Formula	Symmetry	Functional	Remark	Heat of formation [eV per atom]	measured
alamosite (PbSiO3)	-	BEEF-vdW, with its ensemble's spread	-	-2.2	formation enthalpy -273.83 kcal/mol (alamosite)
Ni2NbAl	Fm-3m	DFT-LDA	-	-0.5	-
argyrodite Ag8GeS6	-	r²SCAN0	-	-0.3	formation enthalpy -287.9 kJ/mol, or -0.1989 eV/atom (powder, 298 K, EMF with Ag4RbI5 solid electrolyte)
TiS3	P2_1/m	PBE+D3	-	-1.1	-
o-Ni4B3	-	DFT-LDA	-	-0.4	formation enthalpy -179.1 kJ/mol (orthorhombic, 298 K)
Fe2P-type Pt2Ge	-	optB86b-vdW	-	-0.3	-
β-NbPt3	-	r²SCANh	-	-0.8	-
cubic KCoF3	-	HSE06+D3	-	-2.7	-
Tl2CdSnSe4	I-42m	PBE0	-	-0.5	-
corundum-type V2O3	R-3c	HSEsol	-	-2.8	formation enthalpy -290 kcal/mol, or -2.52 eV/atom (298 K)
CuSCN	Pbca	optB88-vdW	-	0.1	-
Heusler Co2FeGe	-	HSE	-	-0.3	formation enthalpy -46.39 kJ/mol (powder, 298 K, high-temperature direct synthesis calorimetry)
CdI2-type HfTe2	-	BLYP	it relaxed far from the starting structure	-0.9	-
Cu2ZnSnSe4	I-42m	rev-vdW-DF2	-	-0.4	Cu2ZnSnSe4 (I-4): formation enthalpy -391.91 kJ/mol (298 K, calorimetry from elements)
Ba2CoWO6	Fm-3m	r²SCAN+D3	-	-2.7	-
chalcostibite CuSbS2	-	revPBE+D3	-	-0.3	formation enthalpy -126.9 kJ/mol (powder, 298 K, EMF with a Cu+ solid electrolyte)
orthorhombic SiSe2	-	r²SCAN-L	-	-0.5	formation enthalpy -180 kJ/mol (298 K, thermochemical tables)
D022 TaPd3	I4/mmm	SCAN	-	-0.5	formation enthalpy -144.4 kJ/mol, or -0.3742 eV/atom (direct synthesis calorimetry at 1473 K)
geikielite (MgTiO3)	R-3	vdW-DF-cx	-	-3.1	formation enthalpy -1573 kJ/mol (geikielite, rhombohedral, 298 K)
hexagonal LiIO3	-	HSE	-	-0.9	formation enthalpy -120.31 kcal/mol (298 K)
Zn2MoO4(SeO3)	P2_1	PBE+D3	D3 may have made this false	-1.5	-
Li3BO3	P21/c	r²SCAN+D4	-	-2.4	-
alpha-WB	-	HSE06+D3	-	-0.5	formation enthalpy -71.1 kJ/mol (tetragonal, 298 K)
α-B6O	-	vdW-DF2	-	-0.8	-